First-principles data

double perovskite Ca2FeOsO6, (010) facet, 5.5 Å slab; HSE06 (remark: doubtful); electron affinity: 3.66 eV
Mg9In2Sn [P4/mmm], neutral Mg vacancy (site 4 of 4), 24-atom cell, from the pure elements; MACE-MPA-0 (machine-learned potential); formation energy: 0.61 eV
FePt2Au, (11-20)-oriented film, thickness t ≈ 8 Å; LDA; net magnetic moment: 0.92 μB/atom
ScMnF5 [C2/c, No. 15]; r²SCAN+rVV10; largest spin moment on one atom: 4.333 μB
Cu2GeSe2Te [Imm2, No. 44], (100) facet, 8.1 Å slab; r²SCAN; mean distance to the nearest neighbour: 2.396 Å; distance between the film's outermost nuclei: 6.719 Å; shortest distance between two atoms: 2.325 Å
L12 TaCo3 [Pm-3m]; MACE-MPA-0 (machine-learned potential); volume: 12.2 Å³/atom; vs experiment: volume 12.36 Å³/atom (diffraction)
HfTi4Te10 [P-3m1, No. 164]; HSE06+D3(BJ); density of states within about 0.4 eV of the Fermi level: 0.316 states/eV per atom
Sc6OsTe2 [P-62m, No. 189], I_Te defect, 1 out of 6; SG4; density of states within about 0.4 eV of the Fermi level: 0.929 states/eV per atom
InAl2NP2 [Imm2, No. 44]; r²SCANh; volume: 18.2 Å³/atom
Rb2AsP2 [Fmmm], Sn substituting for As, 1 in 6; HSE06 (remark: doubtful: the run may have ended in a false, metastable or unconverged electronic or spin state); calculated widest gap near the Fermi level: 1.035 eV; calculated gap between filled and empty levels: 0.000 eV; net spin moment of the cell: 0.250 μB; largest spin moment on one atom: 0.027 μB
CaAg4P2 [P4_2/mnm, No. 136], V_Ag[0] defect, 28-site supercell, all Δμ = 0 relative to the elemental phases; r²SCAN; formation energy: 0.34 eV
FeSi2 [Cmce, No. 64], Co_Si defect (site 1 of 2), 1 out of 16; PBEsol; net spin moment of the cell: 3.005 μB; largest spin moment on one atom: 1.333 μB